Computed values

Formula & Space group & Case & lab value & Theory & Remark & Calculated energy gap [eV] \\
\hline
Li$_2$GeSe$_3$ & Imm2 & +1% biaxial strain parallel to (001) & - & DD-RSH-CAM & - & 2.15 \\
SnFBr & C2/m & under 8 GPa pressure & - & mTASK & doubtful: differences from other cells or methods may come from unequal k-meshes, smearings or other settings & 3.08 \\
ZrS$_2$ (zirconium disulfide) & R-3m & - & ZrS2 (1T, P-3m1): band gap 1.7 eV & TPSS & - & 0.88 \\
Pb$_3$Zn$_2$Se$_5$ & R3m & +1% biaxial strain parallel to (0001) & - & DD-RSH-CAM & - & 1.32 \\